Computed values

marcasite-type OsSb<sub>2</sub> by optB88-vdW => volume 22.8 Å³ per atom [experiment: volume 21.26 Å³/atom (diffraction)]
orthorhombic TiPbO<sub>3</sub> [Amm2], lattice parameters set to PbZrO<sub>3</sub> values by GLLB-SC => hole mass (harmonic mean over directions) 0.822 m_e
hexagonal Al<sub>3</sub>Cu<sub>3</sub>Ni<sub>2</sub> [P-6m2] by DFT (PBE) => volume 13.4 Å³ per atom
orthorhombic Al<sub>4</sub>Co<sub>2</sub>MoTi [Pmm2] by DFT (PBE) => calculated band gap 0.00 eV
monoclinic Hg<sub>2</sub>MnTe<sub>3</sub> [Cm], shear strain of +4.5% between the [010] and [001] directions by DFT-LDA => largest spin moment on one atom 3.842 μB, energy relative to the unstrained cell 2.252 meV/atom, shear stress 0.512 GPa
rhombohedral In<sub>3</sub>ScFe<sub>2</sub>S<sub>8</sub> [R-3m], under biaxial strain of +0.75% in the (0001) plane by DFT (PBE) => strain normal to the (0001) plane -0.638 %
monoclinic AgLiH<sub>2</sub>O<sub>2</sub> [Pm] by DFT (PBE) (remark: doubtful: the gap is so narrow that the bands may be crossed or inverted) => calculated smallest direct gap 1.457 eV
rhombohedral GeSb<sub>2</sub>S<sub>4</sub> [R3m], under biaxial strain of +0.75% in the (0001) plane by rev-vdW-DF2 => energy relative to the unstrained cell 0.683 meV/atom, mean in-plane stress, positive in tension 0.701 GPa
orthorhombic Na<sub>3</sub>Cl<sub>2</sub>Br [Immm] by WC => formation energy -1.87 eV per atom
hexagonal FeCo [P-6m2], under biaxial strain of -0.5% in the (0001) plane by MEAM (force field) (remark: without LO-TO splitting) => highest zone-center phonon frequency 310 cm⁻¹
hexagonal Ba<sub>2</sub>CsAsBr<sub>2</sub> [P-6m2] by DFT (PBE) => formation energy -1.65 eV per atom
VSe [P63/mmc] by WC (remark: not the ground state) => density of states within about 0.2 eV of the Fermi level 0.822 states/eV per atom, mean Fermi velocity 2.564 10⁵ m/s, spin polarisation near the Fermi level 52.25 %, largest spin moment on one atom 1.841 μB
β-Sn<sub>3</sub>N<sub>4</sub>, -1.5% [0001] uniaxial strain by DFT-LDA (remark: doubtful: the gap is so narrow that the bands may be crossed or inverted) => calculated smallest direct gap 0.019 eV [experiment: unstrained Sn3N4 (γ, spinel, Fd-3m): band gap 1.55 eV]
orthorhombic VTiW<sub>2</sub>O<sub>8</sub> [Immm], ε<sub>biax</sub> = +2.4% in the (001) plane, all other strains zero by HSE06 hybrid DFT (remark: not the ground state) => largest spin moment on one atom 1.570 μB
orthorhombic NbLaO<sub>4</sub> [Cmmm], lattice parameters set to YNbO<sub>4</sub> values by mBJ => hole mass (harmonic mean over directions) 1.354 m_e
rhombohedral InMnO<sub>3</sub> [R3], at 4 GPa by DFT (PBEsol) => density 6.632 g/cm³, mean distance to the nearest neighbour 1.958 Å, mean distance from the Mn site to its 6 nearest neighbours 2.014 Å
trigonal PtSnVSe<sub>6</sub> [P3m1], under biaxial strain of -1% in the (0001) plane by rev-vdW-DF2 => calculated band gap 0.00 eV
LiNi2InF8 [I422] by DFT (PBE) => formation energy -2.09 eV per atom
rhombohedral GaInP<sub>2</sub> [R3m], under biaxial strain of -2% in the (0001) plane by DFT (PBE) => strain normal to the (0001) plane 0.994 %
trigonal AlIn<sub>2</sub>P<sub>2</sub>As [P3m1], under biaxial strain of -3% in the (0001) plane by SevenNet-0 (machine-learned potential) => volume 24.4 Å³ per atom
AgTaO3 [R-3c] by LDA (VWN) => calculated band gap 1.71 eV
cubic GaIn<sub>3</sub>Sb<sub>4</sub> [P-43m] by PBE+D3 => volume 34.3 Å³ per atom
WMoS2Se2 [Pm], -3% biaxial strain in the (001) plane by r2SCAN+D3(BJ) => hole mass (harmonic mean over directions) 0.967 m_e, energy relative to the unstrained cell 30.49 meV/atom, mean in-plane stress, positive in tension -8.769 GPa
BiFeO3 [R3m], on the lattice of BiRuO3 by DFT (PBE) => mean distance to the nearest neighbour 2.026 Å, mean distance from the Fe site to its 6 nearest neighbours 2.046 Å